{"formula": "VNi12Al3", "sg": "P4/mmm", "xc": "r²SCAN", "vanadium site moment [μ_B]": -0.12}
{"formula": "Zn2MnAl3S8", "sg": "R-3m", "xc": "r²SCAN", "manganese site moment [μ_B]": 3.77}
{"formula": "Bi2MnCrO6", "sg": "P1", "xc": "r2SCAN+U", "manganese site moment [μ_B]": 3.36, "chromium site moment [μ_B]": 2.43}
{"formula": "CaPaCl6", "sg": "R-3", "xc": "r2SCAN+rVV10", "protactinium site moment [μ_B]": 0.93}
{"formula": "Cs2BaNpSe4", "sg": "P2/m", "xc": "r2SCAN+rVV10", "neptunium site moment [μ_B]": 3.08}
{"formula": "ScMnCo4", "sg": "F-43m", "xc": "r²SCAN", "scandium site moment [μ_B]": -0.38, "manganese site moment [μ_B]": 3.84, "cobalt site moment [μ_B]": 1.82}
{"formula": "SrAu3Sc4O12", "sg": "Im-3", "xc": "r²SCAN", "gold site moment [μ_B]": 0.09, "oxygen site moment [μ_B]": 0.05}
{"formula": "V2MnRu", "sg": "P4/mmm", "xc": "r²SCAN", "vanadium site moment [μ_B]": 1.47, "manganese site moment [μ_B]": -2.75, "ruthenium site moment [μ_B]": -0.45}
{"formula": "SrCaCoF6", "sg": "P-31c", "xc": "r2SCAN+U", "cobalt site moment [μ_B]": 2.65}
{"formula": "Sr3Mn2UO9", "sg": "P-3m1", "xc": "r2SCAN+U", "manganese site moment [μ_B]": 3.47, "uranium site moment [μ_B]": 0.17}
{"formula": "KLiPuS3", "sg": "Cmcm", "xc": "r²SCAN", "plutonium site moment [μ_B]": 4.02}
{"formula": "HfCo2Ga5", "sg": "I4/mmm", "xc": "r²SCAN", "cobalt site moment [μ_B]": 0.44}
{"formula": "double perovskite Sr2CeIrO6", "xc": "r²SCAN", "iridium site moment [μ_B]": 0.48, "measured": "ordered moment = 0.5 μB (for Ir, 4 K, neutron powder diffraction)"}
{"formula": "Cr2Ni9Pd", "sg": "P4/mmm", "xc": "r²SCAN", "palladium site moment [μ_B]": 0.28}
{"formula": "TiNi6Al", "sg": "P4/mmm", "xc": "r²SCAN", "titanium site moment [μ_B]": -0.08}
{"formula": "La2CoFeO6", "sg": "R-3", "xc": "r2SCAN+U", "cobalt site moment [μ_B]": 0.23, "iron site moment [μ_B]": 3.91, "oxygen site moment [μ_B]": 0.08}